First-principles data

HSE run on Ga0.5Sc0.5TaO4 in P2/c, random-alloy phase finished: calculated bandgap energy = 5.31 eV
HSE run on Bi1.8As0.2Te3 in R-3m, random alloy finished: calculated bandgap energy = 0.84 eV
r2SCAN+rVV10 run on BiPaS4 in C2/m finished: calculated bandgap energy = 1.62 eV
HSE run on Y0.5In0.5TaO4 in P2/c, random-alloy phase finished: calculated bandgap energy = 5.46 eV
r2SCAN+rVV10 run on Hg4TeS3 in Pmn21 finished: calculated bandgap energy = 0.00 eV
HSE run on ZnSn0.625Ge0.375As2 in I-42d, random alloy finished: calculated bandgap energy = 0.85 eV
r2SCAN+rVV10 run on BiSb3Te6 in R-3m finished: calculated bandgap energy = 0.37 eV; vs experiment: BiSb3Te6 (alloy, R-3m): band gap 0.17 eV (FTIR absorption edge)
r2SCAN+rVV10 run on Mg3Te2Se in Cc finished: calculated bandgap energy = 2.94 eV
HSE run on Mg0.489Zn0.511Te in F-43m, random-alloy phase finished: calculated bandgap energy = 2.68 eV
r²SCAN run on W2NiP3 in C2/m finished: calculated bandgap energy = 0.00 eV
r2SCAN+rVV10 run on alpha-magnesium antimonide finished: calculated bandgap energy = 0.56 eV; vs experiment: band gap 0.82 eV (α, 298 K)
HSE run on Cu2.25Ag0.75PSe4 in Pmn21, random-alloy phase finished: calculated bandgap energy = 1.10 eV
r2SCAN+rVV10 run on In4AsP3 in P-43m finished: calculated bandgap energy = 0.81 eV
HSE run on Hf0.481Zr0.519Se2 in P-3m1, random-alloy phase finished: calculated bandgap energy = 1.04 eV
HSE run on Sr2V0.5Mn0.5O4 in I4/mmm, random-alloy phase finished: calculated bandgap energy = 1.75 eV
r2SCAN+rVV10 run on AuAsTe4 in C2/m finished: calculated bandgap energy = 0.00 eV